Computed values

tetragonal TlS (space group I4/mcm, tetragonal) by SCAN -> unit-cell parameter a 7.843 Å, c-axis length 6.877 Å; vs lab value: a = 7.77, c = 6.79 Å
CsLu7S11 (space group Cmce, orthorhombic) by DFT-PBE -> unit-cell parameter a 15.396 Å, unit cell dimension b 13.441 Å, c-axis length 18.917 Å; vs lab value: a = 15.228, b = 13.357, c = 18.777 Å (293 K, diffraction, on the paper's own axes)
Pb2Nb2O3(SeO3)4 (space group C2/c, monoclinic) by BLYP -> unit-cell parameter a 27.340 Å, unit cell dimension b 7.344 Å, c-axis length 7.972 Å, interaxial angle β 94.23 degrees
EuF3 (space group Pnma) by r2SCAN0 -> unit-cell parameter a 6.618 Å, unit cell dimension b 6.989 Å, c-axis length 4.354 Å; vs lab value: a = 6.623, b = 7.018, c = 4.396 Å (293 K, X-ray diffraction, on the paper's own axes)
Cs3As (space group P6_3cm, hexagonal) by MS2 -> unit-cell parameter a 10.808 Å, c-axis length 11.217 Å; vs lab value: a = 10.783, c = 11.147 Å (single crystal, 293 K, single-crystal X-ray diffraction)
rock salt HfC by PBE0 -> unit-cell parameter a 4.642 Å; vs lab value: a = 4.65 Å (fcc)
columbite-type NiNb2O6 by HSEsol -> unit-cell parameter a 13.941 Å, unit cell dimension b 5.630 Å, c-axis length 4.970 Å; vs lab value: a = 14.032, b = 5.687, c = 5.033 Å (diffraction, on the paper's own axes)
rhombohedral CsGeBr3 (space group R3m, rhombohedral) by r2SCAN-L -> unit-cell parameter a 7.912 Å, c-axis length 10.058 Å; vs lab value: a = 7.899, c = 9.998 Å (powder X-ray diffraction)
tetragonal GdC2 by PBE0 -> unit-cell parameter a 3.727 Å, c-axis length 6.249 Å; vs lab value: a = 3.718, c = 6.275 Å (diffraction)
LuNi2B2C (space group I4/mmm, tetragonal) by r2SCANh -> unit-cell parameter a 3.446 Å, c-axis length 10.452 Å; vs lab value: a = 3.463 Å (298 K)
CoP2 (space group P21/c) by r2SCAN+D4 -> unit-cell parameter a 5.501 Å, unit cell dimension b 5.506 Å, c-axis length 5.569 Å, interaxial angle β 114.42 degrees; vs lab value: a = 5.55, b = 5.54, c = 5.61 Å (powder, on the paper's own axes)
Li2In2GeSe6 (space group Cc, monoclinic) by MS2 -> unit-cell parameter a 12.793 Å, unit cell dimension b 7.495 Å, c-axis length 12.712 Å, interaxial angle β 109.73 degrees; vs lab value: a = 12.723, b = 7.453, c = 12.67 Å (single crystal, 296 K, single-crystal diffraction, on the paper's own axes)
δ-MoN (space group P6_3mc, hexagonal) by OFR2 -> unit-cell parameter a 5.712 Å, c-axis length 5.640 Å; vs lab value: a = 5.725, c = 5.608 Å (hexagonal, superstructure cell with doubled axes)
hcp Re by r2SCAN+D4 -> unit-cell parameter a 2.753 Å, c-axis length 4.455 Å; vs lab value: a = 2.76, c = 4.45 Å (hcp (A3), 298 K)
HoRh (space group Pm-3m, cubic) by vdW-DF-cx -> unit-cell parameter a 3.361 Å; vs lab value: a = 3.387 Å (CsCl type)
tetragonal RbH2PO4 by r2SCANh -> unit-cell parameter a 7.551 Å, c-axis length 7.258 Å; vs lab value: a = 7.58, c = 7.28 Å (H2_2 (KH2PO4 type))